Computed values

DFT-r2SCAN predicts that α-Sm2S3 in #62 has a B0 of 83 GPa.
r2SCAN+rVV10 predicts that LiMg3IrPtGa2 in P-3m1 has a B0 of 88 GPa.
DFT-r2SCAN predicts that monoclinic La2Th3O in #12 has a B0 of 48 GPa.
r2SCAN+rVV10 gives orthorhombic K2S in #62 a B0 of 21 GPa.
DFT-r2SCAN predicts that KPdNb7O19 in Pc has a B0 of 144 GPa.
DFT-r2SCAN gives rhombohedral InBO3 in #155 a B0 of 163 GPa. When InBO3 (R-3c) is measured, the bulk modulus is 158 GPa (synchrotron powder XRD in a diamond anvil cell at room temperature).
DFT-r2SCAN gives trigonal Li17Zr9N17 in #156 a B0 of 134 GPa.
DFT-r2SCAN predicts that hexagonal Sr2MgCdAs2Se in #186 has a B0 of 50 GPa.
DFT-r2SCAN predicts that Cs5NiAs2 in P-3m1 has a B0 of 9 GPa.
DFT-r2SCAN predicts that BiScO2 in R-3m has a B0 of 131 GPa.
DFT-r2SCAN gives rhombohedral Hf8N8Te9 in #166 a B0 of 75 GPa.
r2SCAN+rVV10 predicts that trigonal Ba5Sb4Te3 in #164 has a B0 of 35 GPa.
DFT-r2SCAN predicts that rhombohedral NaAlS2 in #166 has a B0 of 66 GPa.
DFT-r2SCAN predicts that rhombohedral ScIn2O2 in #166 has a B0 of 67 GPa.
DFT-r2SCAN gives cubic Ca2C3 in #220 a B0 of 72 GPa. As measured, Ca2C3 (monoclinic C2/m) has a bulk modulus of 84 GPa (synchrotron powder XRD on decompression).
DFT-PBEsol predicts that rhombohedral LiCa3YMg3S8 in #166 has a B0 of 65 GPa.
DFT-r2SCAN gives Mg3Si2Te6 in P-31c a B0 of 33 GPa.
r2SCAN+rVV10 gives tetragonal AgInS2 a B0 of 62 GPa. Experimentally, AgInS2 (I-42d) has a bulk modulus of 54.1 GPa (chalcopyrite).
DFT-PBEsol gives tetragonal LaZr4Ru3Sn in #129 a B0 of 113 GPa.
DFT-r2SCAN gives Mg3MnCo4Ni in Imma a B0 of 112 GPa.
DFT (LDA) predicts that W2P in P4/nmm has a B0 of 281 GPa.
DFT-r2SCAN predicts that orthorhombic La2Al4O9 in #55 has a B0 of 136 GPa.
DFT-r2SCAN gives orthorhombic Na2O in #62 a B0 of 50 GPa. Experimentally, Na2O (Fm-3m) has a bulk modulus of 55.6 GPa (synchrotron powder X-ray diffraction in a diamond anvil cell).
DFT-r2SCAN gives rhombohedral HfNi4Cu in #160 a B0 of 200 GPa.